Simulation summary

According to Boltzmann equation in r2SCAN, ZnMnTi2O6 (R3) (remark: without scattering by spins) has a ratio of the lattice thermal conductivity in r2SCAN at 300 K in the best direction to that in the worst of 1.21, a lattice thermal conductivity in r2SCAN at 300 K in the worst direction of 5.18 W/(m K) and a mean lattice thermal conductivity at 300 K by the Boltzmann equation in r2SCAN of 5.89 W/(m K).

According to Boltzmann equation in r2SCAN, with O's mass set to 108, Ag2O3 (Fdd2) (temperature: 300, grain: 20, mass of: O, mass: 108.0) has a share of the lattice thermal conductivity that is tunnelling between modes at 300 K by the Boltzmann equation in r2SCAN, with one element's mass changed of 2.52 %, a share of the heat-carrying phonons' scattering that is by four-phonon collisions at 300 K by the Boltzmann equation in r2SCAN, with one element's mass changed of 5.1 %, a free path beyond which half of the heat is carried at 300 K by the Boltzmann equation in r2SCAN, with one element's mass changed of 73.5 nm, a lattice thermal conductivity along a at 300 K by the Boltzmann equation in r2SCAN, with one element's mass changed of 9.83 W/(m K), a lattice thermal conductivity along b at 300 K by the Boltzmann equation in r2SCAN, with one element's mass changed of 9.28 W/(m K) and a lattice thermal conductivity along c at 300 K by the Boltzmann equation in r2SCAN, with one element's mass changed of 5.13 W/(m K).

According to Boltzmann equation in r2SCAN+U, with Ag's mass set to 63.5, 2H-AgFeO2 (P63/mmc) (temperature: 300, mass of: Ag, mass: 63.5) (remark: without scattering by spins) has a mean lattice thermal conductivity at 300 K by the Boltzmann equation in r2SCAN+U, with one element's mass changed of 20.70 W/(m K), a lattice thermal conductivity in its best direction at 300 K by the Boltzmann equation in r2SCAN+U, with one element's mass changed of 25.91 W/(m K), a lattice thermal conductivity in its worst direction at 300 K by the Boltzmann equation in r2SCAN+U, with one element's mass changed of 18.10 W/(m K), a ratio of the best direction's lattice thermal conductivity to the worst's at 300 K by the Boltzmann equation in r2SCAN+U, with one element's mass changed of 1.43, a mean lattice thermal conductivity with one isotope of each element at 300 K by the Boltzmann equation in r2SCAN+U, with one element's mass changed of 20.88 W/(m K) and a lattice thermal conductivity along a at 300 K by the Boltzmann equation in r2SCAN+U, with one element's mass changed of 18.10 W/(m K).

According to G0W0 from r2SCAN (with r2SCAN's spin-orbit coupling added), AgInGeSe4 (I-4) has a theoretical least direct gap by G0W0 with spin-orbit coupling of 1.93 eV and a theoretical excess of the least direct gap over the band gap by G0W0 with spin-orbit coupling of 0.00 eV.

At the r2SCAN level, AgCu2PSe4 (I-42m) shows a volume of 21.8 Å³ per atom.

At the strained cells' levels (r2SCAN, without spin-orbit coupling) level, HfSe2 (P-3m1) (temperature: 600, bands: hse06, carriers: electrons, doping: 19) shows an electrons' deformation potential of 3.1 eV.

At the strained cells' stresses (r2SCAN) level, Ag2ZnSiSe3S (Cm) shows a longitudinal modulus, as AMSET was given it of 84 GPa.

At the r2SCAN with independent particles and HSE06's gap level, ordered Mg0.75Hg0.25S (P-43m) shows a Abbe number of 12.7, a spread of the onset of absorption between polarisations of 0.00 eV and an electronic permittivity by independent particles of 4.59.

According to phonons alone in r2SCAN, at 300 K, Ca3ScPd4 (P4/mmm) has a mean free path of electrons at 300 K in r2SCAN, with any correction for spin-orbit coupling of 15.6 nm and a phonon-limited resistivity at 300 K in r2SCAN, with any correction for spin-orbit coupling of 10.69 μΩ cm.

At the r2SCAN+rVV10 level, Zn4TeSe3 (R3m) shows a net moment of 0.00 μB per atom.

At the strained cells' stresses (r2SCAN) level, defect chalcopyrite ZnIn2Se4 shows a longitudinal modulus, as AMSET was given it of 61 GPa.

At the HSE06 level, Sr2Cu2ZrSe5 (C2/m) shows a net moment of 0.00 μB per atom.

According to r2SCAN+U, Mg2Mo3O8(11-20) (P6_3mc) has an ionization potential of 6.05 eV.

According to HSE06, Sr2Zr7O16 (R-3) has a theoretical band gap of 5.68 eV.

According to r2SCAN+rVV10, Co4Ni3 (R3) has a volume of 10.5 Å³ per atom.

According to r2SCAN, α-TiO has a volume of 10.7 Å³ per atom. Measurements on it find a volume of 10.80 Å³/atom (diffraction).

At the r2SCAN level, Fe5GaGe2 (I4/mmm) shows a bulk modulus of 133 GPa.

According to r2SCAN+rVV10, calcite CaCO3(10-17) (R-3c) (remark: perhaps lowered by a distortion) has a surface energy of 0.72 J/m². In the lab, CaCO3 (R-3c) shows a surface energy of 0.23 J/m² (experimental).

At the r2SCAN+rVV10 level, Pr5Pd2Bi (I4/mcm) shows a ratio of the second-greatest to the greatest of the three principal plasma energies of 1, a share of sunlight that a flat surface absorbs of 44 %, a transmittance of daylight through a film 10 nm thick of 40 %, a plasmonic quality −ε1/ε2 at 633 nm of 0.28, a reflectance at 633 nm of 49 % and a contrast of the reflectance between polarisations at 633 nm of 9 points.

At the r2SCAN level, CaDyScSe4 (Pnma) shows a density of 5.27 g/cm³ and an energy above competing phases of 18 meV/atom.

At the r2SCAN level, Ti4Fe (I4/m) shows a net moment of 0.14 μB per atom.

At the r2SCAN+rVV10 level, AlI2Cl5(021) (Pmn2_1) shows a surface energy of 0.09 J/m².

At the r2SCAN level, full-Heusler Co2MnAl shows a ratio of the second-greatest to the greatest of the three principal plasma energies of 1, a share of sunlight that a flat surface absorbs of 49 %, a transmittance of daylight through a film 10 nm thick of 23 %, a plasmonic quality −ε1/ε2 at 633 nm of 0.00, a reflectance at 633 nm of 44 % and a contrast of the reflectance between polarisations at 633 nm of 0 points.

According to r2SCAN, of the electrons alone, at long wavelengths, wurtzite-stannite Cu2ZnGeS4 (Pmn2_1) has a birefringence of 0.152 and a refractive index of 2.782. Experimentally, Cu2ZnGeS4 (I-4) has a refractive index of 2.65 (at 886 nm, variable-angle spectroscopic ellipsometry).